DFT results

hybrid DFT (HSE06) predicts that Cs2AuBi (Cmcm, No. 63) has a maximum first-shell bond length around bismuth of 2.747 angstrom.
rev-vdW-DF2 predicts that Zr4SiC5 (R3m) has an electronic density of states near the Fermi level (within about 0.2 eV) of 0.558 states/eV per atom.
evGW0@r2SCAN predicts that Cd2Zn4S5Te (P3, No. 143) has a theoretical smallest valence-to-conduction band gap at the same k-point of 2.964 eV.
hybrid DFT (HSE06) predicts that NbMo3SSe7 (P3m1) has an electronic density of states near the Fermi level (within about 0.4 eV) of 0.177 states/eV per atom.
DFT-LDA gives Fe2CoPt2Ni (P4mm, No. 99) a magnetic moment of 1.47 μB per atom.
DFT (PBEsol) gives NiO2F (C2221) an a of 5.230 angstrom, a b of 6.115 angstrom, a cell parameter along the c axis of 4.682 angstrom, a D_calc of 4.866 g/cc and a ⟨d_NN⟩ of 1.596 angstrom.
DFT (r2SCAN) predicts that CoNi2Ag3Al6 (Pm, No. 6) has an electronic density of states near the Fermi level (within about 0.4 eV) of 0.265 states/eV per atom, a degree of spin polarisation around E_F of -7.13 % and a maximum spin magnetic moment on a single atom of 0.854 Bohr magnetons.
DFT (PBEsol) predicts that Cu2CdSnS3Se (P1, No. 1) has a mean atomic volume of 21.5 Å³/atom.
DFT (r2SCAN) gives Ta3W2Mo4 (P-3m1, No. 164) (remark: doubtful) an electronic density of states near the Fermi level (within about 0.2 eV) of 0.447 states/eV per atom.
PBEsol+DMFT gives TiZrSe2Te2 (C2/m, No. 12) a maximum PM-phase persistent d-shell moment of 0.101 Bohr magnetons, a maximum instantaneous local moment of a d shell of 1.510 Bohr magnetons and a m*/m_band of 1.094.
B3LYP gives CaC2 (I4/mmm) (+4.5% biaxial strain in the (001) plane, other dimensions held) a theoretical smallest valence-to-conduction band gap at the same k-point of 4.403 eV.
DFT (r2SCAN) gives Pd3Se4 (C2/m, No. 12) a mean atomic volume of 19.7 Å³/atom.
DFT (r2SCAN) gives CsLaPbF6 (P321, No. 150) (P3 order with 40% unlike pairs) a ΔE_f of -3.51 eV per atom.
DFT (PBEsol) gives CaO (P6_3/mmc, No. 194) a CBM effective mass of 0.80 mₑ. In the lab, CaO (phase not stated) shows an electron mass of 0.5 m_e (700 K, Hall mobility).
hybrid DFT (HSE06) gives Ta2WSiC4 (P3m1, No. 156) (+2.25% biaxial strain in the (0001) plane, other dimensions held) a theoretical band gap of 0.00 eV.
DFT (PBEsol) gives YPb3 (Pm-3m) a mean atomic volume of 27.6 Å³/atom. Experiment gives it a volume of 27.89 Å³/atom (diffraction).